{"compound": "Hf2Zr3MoN6", "space_group": "P-62m", "method": "SevenNet-l3i5 (machine-learned potential)", "average volume per atom [Å³ per atom]": 11.8}
{"compound": "ZrNbSb", "space_group": "I4/mmm", "system": "+2% (100) biaxial strain", "method": "r2SCAN meta-GGA", "lowest ω_opt(Γ) (< 0 if imaginary) [cm-1]": 81.41}
{"compound": "Hg3Zn2Te5", "space_group": "Imm2", "method": "r2SCAN+D4", "formation enthalpy [eV/atom]": -0.32}
{"compound": "SrZrPd2", "space_group": "P4/mmm", "system": "-1% (001) biaxial strain", "method": "PET-OMAD-S (machine-learned potential)", "lowest ω_opt(Γ) (< 0 if imaginary) [cm-1]": 69.19}
{"compound": "YGaBAs3", "space_group": "C2221", "method": "HSE06 hybrid DFT", "ω_max(Γ) of the simulation cell [cm-1]": 572.6}
{"compound": "RbNaS", "space_group": "P-6m2", "method": "MACE-MPA-0 (machine-learned potential)", "average volume per atom [Å³ per atom]": 30.5, "measured": "RbNaS (P4/nmm): volume = 27.78 Å³/atom (diffraction)"}
{"compound": "ZnPd2In", "space_group": "Fm-3m", "method": "r2SCAN meta-GGA", "formation enthalpy [eV/atom]": -0.56}
{"compound": "TaW3Si8", "space_group": "Pmmm", "method": "r2SCAN meta-GGA", "electronic DOS in a window of about ±0.4 eV centered on the Fermi energy [states/eV per atom]": 0.197}
{"compound": "Na2Pd3", "space_group": "Immm", "method": "r2SCAN meta-GGA", "electronic DOS in a window of about ±0.2 eV centered on the Fermi energy [states/eV per atom]": 0.442, "G_H [GPa]": 14.93, "E_VRH [GPa]": 41.06, "Poisson's ratio from the Hill-averaged bulk and shear moduli": 0.374, "longitudinal wave speed c_L in a polycrystal [km s⁻¹]": 3.526, "polycrystalline transverse sound velocity [km s⁻¹]": 1.579}
{"compound": "MgIr3", "space_group": "Imm2", "system": "-1.5% (001) biaxial strain", "method": "HSEsol", "electronic DOS in a window of about ±0.2 eV centered on the Fermi energy [states/eV per atom]": 0.330, "⟨v_F⟩ [10⁵ m/s]": 7.552, "ΔE vs. the undeformed cell [meV atom⁻¹]": 11.93, "average in-plane stress (tensile positive) [GPa]": -9.389}
{"compound": "LaPd2Al", "space_group": "Pmmn", "method": "DFT-LDA", "remark": "doubtful", "electronic DOS in a window of about ±0.2 eV centered on the Fermi energy [states/eV per atom]": 0.528}
{"compound": "Al3AsSb2", "space_group": "I-4m2", "method": "PET-OMat-S+D3(BJ) (machine-learned potential)", "compression modulus [GPa]": 60}
{"compound": "ZrRuSn", "space_group": "P-62m", "method": "DFT (PBEsol)", "second-order elastic constant C33 [GPa]": 211.0, "second-order elastic constant C44 [GPa]": 85.06, "Poisson's ratio from the Hill-averaged bulk and shear moduli": 0.375, "longitudinal wave speed c_L in a polycrystal [km s⁻¹]": 4.924, "polycrystalline transverse sound velocity [km s⁻¹]": 2.200, "Debye temperature derived from elastic moduli [K]": 280.3}
{"compound": "rhenium triboride (ReB3)", "space_group": "R-3m", "method": "DFT (PBEsol)", "average volume per atom [Å³ per atom]": 9.0}
{"compound": "InHgBi2As2", "space_group": "Pm", "method": "r2SCAN meta-GGA", "Debye temperature derived from elastic moduli [K]": 134.9}
{"compound": "NbS2Br2", "space_group": "P-1", "method": "r2SCAN+D3(BJ)", "average volume per atom [Å³ per atom]": 24.4}
{"compound": "LuScIn4S8", "space_group": "C2/m", "system": "-2% (010) biaxial strain", "method": "optB88-vdW", "calculated energy gap [eV]": 0.00}
{"compound": "YTiPtPd", "space_group": "F-43m", "method": "vdW-DF2", "average volume per atom [Å³ per atom]": 20.2}
{"compound": "Ta3MoAs4", "space_group": "C2", "method": "r2SCAN meta-GGA", "electronic DOS in a window of about ±0.2 eV centered on the Fermi energy [states/eV per atom]": 0.445}
{"compound": "Zr2PdSi2", "space_group": "C2/m", "method": "DFT (PBEsol)", "average volume per atom [Å³ per atom]": 16.6}
{"compound": "Al5Bi2AsSe3", "space_group": "Pmm2", "method": "r2SCAN meta-GGA", "average volume per atom [Å³ per atom]": 28.2}
{"compound": "Mg5S3SeTe", "space_group": "Imm2", "system": "+2.25% shear strain between [100] and [010]", "method": "DFT (PBEsol)", "remark": "without LO-TO splitting", "highest phonon wavenumber at q = 0 (without LO–TO splitting) [cm-1]": 371}
{"compound": "WTaS2Se2", "space_group": "P-6m2", "method": "DFT-LDA", "average volume per atom [Å³ per atom]": 19.0}
{"compound": "Ba6AlGaO10", "space_group": "I-42m", "method": "AM05", "remark": "doubtful: it includes the strain energy of another functional's geometry", "ΔH_mix relative to Ba3AlO5 (I4/mcm) and Ba3GaO5 (I4/mcm) [meV atom⁻¹]": 0.792}